crystal; symmetry; case; method; remark; result; experimental value
rhombohedral Y2ScAlN4 (11-20) surface; R3m; 4.9 Å film; PBEsol; -; "mean distance to the nearest neighbour 2.101 Å; distance between the film's outermost nuclei 3.412 Å; shortest distance between two atoms 1.869 Å"; -
rhombohedral Mg2SSe (11-20) surface; R3m; 18.2 Å film; HSE06@PBE; -; ionization potential 6.85 eV; -
monoclinic NaHS (001) surface; P21/m; 11.6 Å film; r²SCAN+D4; -; calculated smallest direct gap 4.016 eV; -
monoclinic AgPt3Au2 (100) surface; C2; 4.6 Å film; PBEsol; -; surface energy 1.34 J/m²; -
HfTaSe4; P2/m; sheet, 1 layer; LDA; doubtful; density of states within about 0.2 eV of the Fermi level 0.358 states/eV per atom; -
monoclinic Ni2Cu5 (100) surface; C2/m; 8.2 Å film; vdW-DF-C09; -; density of states within about 0.2 eV of the Fermi level 0.673 states/eV per atom; -
NiWO4; P2/c; -; HSE06; -; calculated band gap 3.20 eV; band gap = 3.0 eV (monoclinic wolframite, powder, 300 K, optical absorption)
orthorhombic Pt2SiGe; Pmc21; -; PBE; -; volume 16.2 Å³ per atom; -